crystal  space group  system  method  remark  result  expt.
orthorhombic KGaCl4  Pnna  -  DFT (r2SCAN)  -  frequency of the highest optical mode at q = 0 neglecting LO–TO splitting 384 1/cm; phonon frequency ω of the strongest Raman-active mode with 120 < ω < 400 cm⁻¹ 338 1/cm; Raman scattering efficiency of the strongest peak in the 120–400 cm⁻¹ range 114.4 10⁻⁹ per cm and steradian; total Raman scattering efficiency in the 120–400 cm⁻¹ range (excluding LO modes) 220.1 10⁻⁹ per cm and steradian; Raman area ratio A_peak/A_total (strongest peak within 120–400 cm⁻¹ over full spectrum) 38 %  -
PbCl2-type ThS2  Pnma  -  DFT (r2SCAN)  -  relative coherence contribution to the lattice thermal conductivity at 300 K (r2SCAN) 7 %; max/min LTC anisotropy at 300 K (DFT-r2SCAN + BTE) 1.24; 300 K lattice thermal conductivity (LTC) in the lowest-κ direction from r2SCAN Boltzmann transport calculations 2.26 W/mK; mode-averaged phonon linewidth normalized by frequency at 300 K with the r2SCAN meta-GGA 2.2 %; highest principal lattice thermal conductivity (LTC) at 300 K from an r2SCAN phonon BTE calculation 2.81 W/mK; phonon mean-free-path at a normalised accumulated thermal conductivity of 0.5 at 300 K (Peierls–Boltzmann equation, r²SCAN) 21.7 nm  -
C15 NaAu2  -  -  phonons alone in PBEsol, at 300 K  -  electron mean free path at 300 K 18.7 nm  -
rhombohedral Th2SiP  R-3m  -  DFT-PBEsol  -  E_f -1.07 eV per atom  -
tetragonal Sr2ErGa2  P4/mbm  -  DFT (r2SCAN)  -  ρ 5.25 g/cc; DOS(EF) 1.102 per eV per atom  -
CaPtSb  Pnma  -  DFT (r2SCAN)  -  volume 22.3 Å³/atom  -
orthorhombic Li2Si6O13  Ccc2  -  r2SCAN+rVV10  without LO-TO splitting  top zone-centre optical mode 1258 1/cm  -
orthorhombic CaSnI4  Pmm2  -  HSE06+D3  -  calculated electronic band gap 1.78 eV  -
hexagonal YCuGe  P63/mmc  -  DFT (r2SCAN)  -  ρ 6.51 g/cc; formation energy ΔEcp relative to the most competing phases -60 meV per atom; energy of cohesion 4.73 eV per atom; DOS(EF) 0.31 per eV per atom  -
monoclinic K2CuVO5  P21/m  -  hybrid DFT (HSE06)  -  calculated electronic band gap 2.36 eV  -
hexagonal MgCoNi2B2  P6222  -  a learned potential, Reuss's bound at 300 K, on a structure that the potential relaxed and DFT didn't  -  Reuss bulk modulus at 300 K from a machine-learning interatomic potential 188.1 GPa  -
triclinic NaNbBr8  P-1  without spin polarization  optB86b-vdW  -  volume 33.2 Å³/atom  -
rhombohedral HfS2  R-3m  -  DFT (r2SCAN)  -  magnetization M 0.00 μB/atom  -
orthorhombic Rb2Hg3S4  Ibam  -  r2SCAN+rVV10 with independent particles and HSE06's gap  -  electronic contribution to the relative permittivity at the independent-particle level 5.24; Abbe number (νd) 11.6; polarization anisotropy of the absorption onset 0.26 eV; theoretical maximum solar cell efficiency for a film 500 nm thick 4.9 %; absorption coefficient at 589 nm 0.00 per μm  -
tetragonal Li2InSn2  I4/mmm  -  DFT (r2SCAN)  -  volume 21.5 Å³/atom  -
LiF  -  -  r2SCAN, harmonic  -  r2SCAN frequency of the lowest optical mode at Γ (negative values denote imaginary frequencies) 319 1/cm; highest Γ-point phonon frequency without LO-TO splitting (r2SCAN) 319 1/cm; lowest wavenumber of the cell-doubling phonons calculated with r2SCAN (negative if imaginary) 221 1/cm; frequency of the leading phonon instability in r²SCAN (negative, 0 if no mode is unstable) 0 1/cm; upper limit of the r2SCAN phonon spectrum 659 1/cm; mode-averaged phonon frequency ω_avg from the r2SCAN meta-GGA 336 1/cm  highest zone-centre phonon 305.2 cm⁻¹
zircon-type ErPO4  -  -  DFT (r2SCAN)  -  E_f -3.34 eV per atom  formation enthalpy -1985 kJ/mol (powder, 298 K, oxide-melt drop solution calorimetry)
orthorhombic HgIF  I212121  -  HSE06+D3  -  volume 29.4 Å³/atom  -
hexagonal HgMo3Te2Se4  P-6m2  -  r2SCAN+rVV10  -  ρ 7.69 g/cc; formation energy ΔEcp relative to the most competing phases 32 meV per atom; energy of cohesion 3.97 eV per atom  -
monoclinic Sr3Sn2GeTe6  Pm  gap: HSE06, wavelength: 589, thickness: 500  r2SCAN with independent particles and HSE06's gap, where absorption reaches 1 per μm  -  threshold energy hν for an absorption coefficient of 1 per micron 1.12 eV  -
orthorhombic AuCl  Cmme  -  r2SCAN+rVV10  -  ρ 7.94 g/cc; formation energy ΔEcp relative to the most competing phases 20 meV per atom; energy of cohesion 2.86 eV per atom  AuCl (I41/amd): cohesive energy 526 kJ/mol, or 2.73 eV per atom (heats of formation); AuCl (orthorhombic): density 7.6 g/cm³ (298 K)
trigonal Rb4Br  P-3m1  -  optB86b-vdW  -  E_f -0.68 eV per atom  -
cubic Cu2BeZn  Fm-3m  -  DFT (r2SCAN)  -  ρ 7.51 g/cc; formation energy ΔEcp relative to the most competing phases 69 meV per atom; energy of cohesion 3.31 eV per atom; DOS(EF) 0.24 per eV per atom  -
SnSe2  Pmc21  temperature: 300, bands: hse06, carriers: electrons, doping: 19  strained cells' levels (r2SCAN, without spin-orbit coupling)  -  electron deformation potential 2.4 eV  -